1. LaCo2Ga [Pmma]: r2SCAN volume 18.3 Å³/atom
2. Sc₃Se₂S₂ [C2/m]: r2SCAN volume 21.3 Å³/atom
3. ZnSe [Fm-3m]: r2SCAN volume 18.8 Å³/atom; vs measured: ZnSe (F-43m): volume = 22.76 Å³/atom (diffraction)
4. IrGa3 [P42/mnm]: r2SCAN volume 17.6 Å³/atom
5. In₄As₃P [P4̄3m]: r2SCAN+rVV10 volume 27.4 Å³/atom
6. BaDy2NiO5 [Immm]: HSE06 volume 13.6 Å³/atom; vs measured: volume = 13.75 Å³/atom (diffraction)
7. Cu2ZnSiS4 [Pc]: r2SCAN volume 17.9 Å³/atom; vs measured: Cu2ZnSiS4 (Pmn21): volume = 18.26 Å³/atom (296 K, diffraction)
8. intermetallic SrPd₂Bi₂ [P2₁/m]: r2SCAN volume 25.6 Å³/atom
9. magnesium nickel hydride Mg₂Ni₂H₅ [P4/mmm]: r2SCAN volume 7.8 Å³/atom
10. LuYP₂O₈ [I4̄m2]: r2SCAN volume 11.7 Å³/atom
11. brannerite-type V₂MgO₆ [C2/m]: r2SCAN volume 11.2 Å³/atom; vs measured: volume = 11.28 Å³/atom (diffraction)
12. strontium bismuth oxide SrBi₂O₆ [P3̄1m]: r2SCAN volume 16.0 Å³/atom; vs measured: volume = 15.77 Å³/atom (diffraction)
13. zirconium copper germanide Zr₄CuGe [I422]: r2SCAN volume 19.6 Å³/atom
14. Cd₃Mg₂TeS₄ [P2₁]: r2SCAN volume 26.0 Å³/atom
15. MgB₂O₄ [Pbcn]: r2SCAN volume 9.7 Å³/atom
16. intermetallic Fe₅GaAl₄ [P4/mmm], NM calculation: r2SCAN volume 11.5 Å³/atom
17. intermetallic Os₃Rh [P6̄m2]: r2SCAN volume 14.0 Å³/atom
18. Cu₂PbSeS₂ [Cmc2₁]: r2SCAN volume 22.2 Å³/atom
19. Cs₂GeTe₄ [P2₁/c]: HSEsol volume 42.7 Å³/atom
20. Au2I3Cl [P-1]: r2SCAN+rVV10 volume 33.6 Å³/atom
21. olivine FePO₄: r2SCAN+U volume 11.5 Å³/atom; vs measured: volume = 11.32 Å³/atom (diffraction)
22. lithium silver fluoride LiAgF₂ [C2/m]: r2SCAN volume 11.3 Å³/atom
23. lanthanum copper phosphide La₅Cu₁₉P₁₂ [P6̄2m]: r2SCAN volume 15.4 Å³/atom
24. Ba₄OCl₆ [P6₃mc]: HSE06 volume 30.2 Å³/atom; vs measured: volume = 29.31 Å³/atom (diffraction)
25. rubidium selenide RbSe₄ [Pbcm]: r2SCAN+rVV10 volume 31.1 Å³/atom
26. intermetallic LuPdGa [P6̄2m]: r2SCAN volume 18.6 Å³/atom
27. molybdenum nickel germanide Mo₂Ni₃Ge [R3̄m]: r2SCAN volume 12.4 Å³/atom
28. intermetallic Pu₃Co [Cmcm], NM calculation: r2SCAN volume 16.6 Å³/atom
29. CaPd3O4 [Pm-3n]: r2SCAN volume 11.9 Å³/atom; vs measured: volume = 11.86 Å³/atom (diffraction)
30. NaBiHf2O6 [Pmn21]: HSE06 volume 12.9 Å³/atom
31. scandium nickel carbide Sc₃NiC₄ [Immm]: r2SCAN volume 11.1 Å³/atom
32. BiCu3Mn4O12 [Im-3]: r2SCAN volume 9.6 Å³/atom